CaCuGe (space group P-6m2) by r²SCAN => shear modulus 31 GPa, Young's modulus E 80 GPa
Rh5B4 (space group P63/mmc) by r²SCAN => shear modulus 92 GPa, Young's modulus E 248 GPa
InSb by r²SCAN => shear modulus 23 GPa, Young's modulus E 58 GPa; vs lab value: shear modulus 22.1 GPa (isotropic average of measured elastic constants), Young's modulus 61.9 GPa (zincblende, isotropic polycrystal average)
KCOF<sub>3</sub> (space group P2<sub>1</sub>/c) by r2SCAN+rVV10 => shear modulus 10 GPa, Young's modulus E 27 GPa